First-principles data

double perovskite Ba2NbO6Sc was studied in PBE+D3(BJ), where its Debye temperature ΘD from the average sound velocity equals 545.0 K.

Al3NP2 in P3m1 was studied in r2SCAN, where its Debye temperature ΘD from the average sound velocity equals 598.2 K.

Within GFN1-xTB (tight binding), Al6P5As in C222 is found to have a Debye temperature ΘD from the average sound velocity of 453.5 K.

Co2RhTa in P4/mmm was studied in PBEsol, where its Debye temperature ΘD from the average sound velocity equals 485.5 K.

ordered Sn0.5GeSi1.5N4 in Pm was studied in SevenNet-0 (machine-learned potential), where its Debye temperature ΘD from the average sound velocity equals 569.9 K.

AlIn2N3 in Immm was studied in r2SCAN, where its Debye temperature ΘD from the average sound velocity equals 607.4 K.

Ge3Si in Cm was studied in PET-OMat-S (machine-learned potential), where its Debye temperature ΘD from the average sound velocity equals 378.1 K.

Within PET-OMat-S+D3(BJ) (machine-learned potential), In2Ga2AsSb3 in Cm is found to have a Debye temperature ΘD from the average sound velocity of 221.6 K.

Within PBE, C in Fd-3m is found to have a Debye temperature ΘD from the average sound velocity of 2193 K. Experiment gives C (Fd-3m) a Debye temperature of 1860 K (diamond, 3-layer polytype, calorimetric, fitted where Cm = half of 3R).

Within PBEsol, In5AlSb4As2 in Cm (remark: doubtful) is found to have a Debye temperature ΘD from the average sound velocity of 202.8 K.

Within GFN1-xTB (tight binding), ordered Sn0.125Si0.875 in Pm is found to have a Debye temperature ΘD from the average sound velocity of 433.9 K.

ordered CdSe0.5Te0.5 in P-4m2 was studied in MACE-MPA-0 (machine-learned potential), where its Debye temperature ΘD from the average sound velocity equals 159.6 K.

ordered In0.5Ga0.5As in Cm was studied in PBE (remark: doubtful), where its Debye temperature ΘD from the average sound velocity equals 268.3 K.

Ag2AlLi in Fm-3m was studied in PBEsol, where its Debye temperature ΘD from the average sound velocity equals 315.3 K.

Ge11Si3 in Cm was studied in PET-OMAD-S (machine-learned potential), where its Debye temperature ΘD from the average sound velocity equals 351.1 K.

Within GFN1-xTB (tight binding), In3PAs2 in Imm2 is found to have a Debye temperature ΘD from the average sound velocity of 199.3 K.

Within SevenNet-l3i5 (machine-learned potential), ordered Ge1.5Si1.5N4 in C2 is found to have a Debye temperature ΘD from the average sound velocity of 764.1 K.

Al6As5P in Cm was studied in PET-MAD-S 1.6 (machine-learned potential), where its Debye temperature ΘD from the average sound velocity equals 401.9 K.

Pb2SbF in P4/mmm was studied in PBEsol, where its Debye temperature ΘD from the average sound velocity equals 177.2 K.

Within SevenNet-0 (machine-learned potential), HfNbO4 in P21/c is found to have a Debye temperature ΘD from the average sound velocity of 416.1 K.

Within PBEsol, Mg2CdZnSe4 in P3m1 is found to have a Debye temperature ΘD from the average sound velocity of 220.2 K.

Within r2SCAN, ordered AlP0.5As0.5 in P-4m2 is found to have a Debye temperature ΘD from the average sound velocity of 470.9 K.

Within MACE-MPA-0 (machine-learned potential), Al3As2BP2 in Pmm2 is found to have a Debye temperature ΘD from the average sound velocity of 434.7 K.

Within r2SCAN+rVV10, AgNaSe in P4/nmm is found to have a Debye temperature ΘD from the average sound velocity of 230.3 K.

In2GeSiO7 in Cm was studied in PBE, where its Debye temperature ΘD from the average sound velocity equals 445.2 K.

AsBiLi6 in P4/mmm was studied in LDA, where its Debye temperature ΘD from the average sound velocity equals 359.8 K.

anatase HfO2 in I41/amd was studied in MACE-MPA-0 (machine-learned potential), where its Debye temperature ΘD from the average sound velocity equals 327.0 K. As measured, HfO2 (P21/c) has a Debye temperature of 484 K (polycrystal, from elastic constants, from sonic-resonance elastic moduli).

NaLiTa2O6 in R3 was studied in PBE, where its Debye temperature ΘD from the average sound velocity equals 467.0 K.

fcc Ni was studied in r2SCAN, where its Debye temperature ΘD from the average sound velocity equals 511.1 K. Experimentally, it has a Debye temperature of 375 K (fcc).

NiSb2Tl in P-4m2 (in the TlAlSb2 lattice) was studied in PBEsol, where its Debye temperature ΘD from the average sound velocity equals 124.6 K.

Within r2SCAN, L21 Co2SnZr is found to have a Debye temperature ΘD from the average sound velocity of 418.2 K.

Within PBEsol, AlIMgSe2 in P2/m is found to have a Debye temperature ΘD from the average sound velocity of 225.8 K.